DFT results

* La3CuSiSe7 [#173]: hybrid DFT (HSE06) calculated E_g (direct) 2.50 eV, calculated band gap with SOC 2.19 eV
* Mn2HfGe4O12 [#125]: hybrid DFT (HSE06) calculated E_g (direct) 3.34 eV, calculated band gap with SOC 3.34 eV
* ordered Rb0.5Li0.5CoBr4 [#2]: hybrid DFT (HSE06) calculated E_g (direct) 1.99 eV
* Sn(SO4)2 [#12]: hybrid DFT (HSE06) calculated E_g (direct) 4.95 eV, calculated band gap with SOC 4.95 eV, calculated smallest direct gap including spin–orbit coupling (SOC) 4.95 eV
* Cs2U3TaO12 [#12]: hybrid DFT (HSE06) calculated E_g (direct) 2.86 eV
* GeO2 [#33]: DFT (r2SCAN) calculated E_g (direct) 4.52 eV; vs measured: GeO2 (rutile, P42/mnm): band gap = 4.68 eV (10 K, optical absorption)
* Na2BaMnF6 [#146]: hybrid DFT (HSE06) calculated E_g (direct) 5.23 eV
* CoZrSbO6 [#102]: hybrid DFT (HSE06) calculated E_g (direct) 2.82 eV, calculated band gap with SOC 2.69 eV
* Ac2CdZrO6 [#14]: hybrid DFT (HSE06) calculated E_g (direct) 5.65 eV, calculated band gap with SOC 5.09 eV, calculated smallest direct gap including spin–orbit coupling (SOC) 5.60 eV
* NaCuIn2S4 [#82]: hybrid DFT (HSE06) calculated E_g (direct) 1.76 eV, calculated band gap with SOC 1.75 eV
* NaBa3Nd3Si6O20 [#40]: hybrid DFT (HSE06) (remark: 4f levels left out) calculated E_g (direct) 6.40 eV
* RbLiHo2O4 [Cmcm]: hybrid DFT (HSE06) (remark: 4f levels left out) calculated E_g (direct) 5.18 eV
* LiAc4CuO8 [#65]: hybrid DFT (HSE06) calculated E_g (direct) 1.96 eV, calculated band gap with SOC 1.57 eV, calculated smallest direct gap including spin–orbit coupling (SOC) 1.86 eV
* ZnTe6O13 [R-3]: hybrid DFT (HSE06) calculated E_g (direct) 4.33 eV, calculated band gap with SOC 4.20 eV, calculated smallest direct gap including spin–orbit coupling (SOC) 4.23 eV
* LiLa2ReO6 [#14]: hybrid DFT (HSE06) calculated E_g (direct) 1.65 eV
* CsAgF2 [#63]: hybrid DFT (HSE06) calculated E_g (direct) 3.91 eV, calculated band gap with SOC 3.17 eV